GGA-PBEsol run on RbInTe2 (I4/mcm) (remark: without LO-TO splitting) finished: highest phonon wavenumber at q = 0 (without LO–TO splitting) = 183 cm^-1
GGA-PBE run on tetragonal HfAl2SnO6 (P4/mmm, No. 123) (remark: without LO-TO splitting) finished: highest phonon wavenumber at q = 0 (without LO–TO splitting) = 810 cm^-1
PET-MAD-S 1.6+D3(BJ) (machine-learned potential) run on HfSnO4 (Cmmm), +2.4% uniaxial strain along [001] (remark: without LO-TO splitting) finished: highest phonon wavenumber at q = 0 (without LO–TO splitting) = 782 cm^-1
r²SCAN run on hexagonal Al3Ag (P-6m2, No. 187) (remark: without LO-TO splitting) finished: highest phonon wavenumber at q = 0 (without LO–TO splitting) = 327 cm^-1
GGA-PBEsol run on CuPt-ordered GaP0.5As0.5 (R3m, No. 160) (remark: without LO-TO splitting) finished: highest phonon wavenumber at q = 0 (without LO–TO splitting) = 350 cm^-1
MACE-MPA-0 (machine-learned potential) run on Ti3Ni3GeSi2 (P-6) (remark: without LO-TO splitting) finished: highest phonon wavenumber at q = 0 (without LO–TO splitting) = 380 cm^-1
PBE+D3(BJ) run on hexagonal MoSeTe (P63mc, No. 186), +1.6% biaxial strain parallel to (0001) (remark: without LO-TO splitting) finished: highest phonon wavenumber at q = 0 (without LO–TO splitting) = 318 cm^-1
SevenNet-l3i5 (machine-learned potential) run on tetragonal Mn2Na2CS (P4mm, No. 99) (remark: doubtful: it relaxed to a cell whose proportions differ from the given one's by over 8%; without LO-TO splitting) finished: highest phonon wavenumber at q = 0 (without LO–TO splitting) = 640 cm^-1
PET-MAD-S 1.6+D3(BJ) (machine-learned potential) run on monoclinic SbBr3 (antimony(III) bromide) (C2/m, No. 12) (remark: without LO-TO splitting) finished: highest phonon wavenumber at q = 0 (without LO–TO splitting) = 196 cm^-1
LDA run on γ-phosphorus(V) nitride (Imm2, No. 44) (remark: without LO-TO splitting) finished: highest phonon wavenumber at q = 0 (without LO–TO splitting) = 1175 cm^-1
GGA-PBEsol run on B2 ScAl (Pm-3m) (remark: without LO-TO splitting) finished: highest phonon wavenumber at q = 0 (without LO–TO splitting) = 291 cm^-1
GGA-PBEsol run on trigonal ordered Ge0.25Si0.75 (P3m1, No. 156) (remark: without LO-TO splitting) finished: highest phonon wavenumber at q = 0 (without LO–TO splitting) = 490 cm^-1 [experiment: Ge0.25Si0.75 (diamond-type random alloy, Fd-3m): highest zone-centre phonon 502 cm⁻¹ (film, 300 K, Raman scattering)]